Task: estimate the HSE result for CrGe<sub>2</sub> (001) (Pnma, #62) (4.1 Å slab).
Answer: work function 4.41 eV

Q: What does r2SCAN+D3(BJ)-ATM give for SnZrBr<sub>6</sub> (11-20) (R-3, #148) (10.2 Å slab)?
A: The calculated smallest direct gap is 2.300 eV.

Q: What does r²SCAN give for a neutral vacancy on the Cd sublattice (site 1 of 3) in ordered Mg<sub>0.25</sub>Cd<sub>0.375</sub>Zn<sub>0.375</sub>S (Pm, #6) (32-atom cell, μ<sub>i</sub> = μ<sub>i</sub>(pure element))?
A: The formation energy is 4.47 eV.

Task: estimate the GGA-PBEsol result for V<sub>2</sub>WCr<sub>3</sub> (Cmmm, #65) (remark: without LO-TO splitting).
Answer: highest zone-center phonon 333 cm⁻¹

Task: estimate the r²SCAN result for Ti<sub>3</sub>RuZn<sub>2</sub> (110) (P4/mmm, #123) (10.9 Å slab).
Answer: density of states within about 0.2 eV of the Fermi level 0.814 states/eV per atom

Task: estimate the HSEsol result for Sr<sub>2</sub>Ag<sub>2</sub>Ge (010) (C2/c, #15) (6.0 Å slab) (remark: doubtful: it includes the strain energy of another functional's geometry).
Answer: surface energy 0.75 J/m²

Task: estimate the r2SCAN-L result for a neutral O interstitial in V8Ni (I4/mmm) (27-atom cell, V-rich) (remark: doubtful: it includes the strain energy of another functional's geometry).
Answer: formation energy -3.54 eV

Q: What does optB88-vdW give for Pb substituting for Y (6-fold site) in X2-Y2SiO5 (C2/c) (1 in 8)?
A: The net spin moment of the cell is 0.999 μB and the largest spin moment on one atom is 0.246 μB.

Task: estimate the HSE result for wurtzite GaP.
Answer: calculated widest gap near the Fermi level 2.187 eV and calculated gap between filled and empty levels 2.187 eV
Experiment gives GaP (P63mc) a band gap of 2.19 eV (nanostructure, film, 10 K, photoluminescence excitation).

Task: estimate the MS-PBEl result for a neutral Ag-on-Bi antisite in AgZnBi (C2/m) (24-atom cell, from the pure elements) (remark: doubtful: it includes the strain energy of another functional's geometry).
Answer: formation energy 0.35 eV

Q: What does GGA-PBEsol give for Heusler MgNi<sub>2</sub>In (110) (6.5 Å slab)?
A: The work function is 4.40 eV.

Task: estimate the r²SCAN result for a Ge-on-Ti substitution in LiNbO3-type MgTiO<sub>3</sub> (1-in-8 replacement).
Answer: lattice constant a 5.058 Å, lattice constant c 13.65 Å, mean distance from the doped site to its 3 nearest neighbours 1.848 Å and change in volume per atom -0.919 %

Task: estimate the GGA-PBEsol result for a neutral vacancy on the O sublattice in Hf<sub>6</sub>O (P-31m, #162) (28-atom supercell, Hf-rich conditions).
Answer: formation energy 0.07 eV

Task: estimate the r²SCAN result for LuMoO<sub>4</sub>Cl (001) (P-1, #2) (13.0 Å slab).
Answer: electron affinity 5.54 eV

Task: estimate the HSE result for YGe<sub>2</sub>NbO<sub>6</sub> (010) (Amm2, #38) (12.4 Å slab).
Answer: mean distance to the nearest neighbour 1.894 Å, distance between the film's outermost nuclei 12.04 Å and shortest distance between two atoms 1.715 Å

Task: estimate the PBEsol+DMFT result for a Ti-on-Sn substitution in NiAs-type SnCu (P6<sub>3</sub>/mmc, #194) (1-in-16 replacement).
Answer: largest lasting moment of a d shell in the paramagnet 0.688 μB and largest instantaneous moment of a d shell 1.748 μB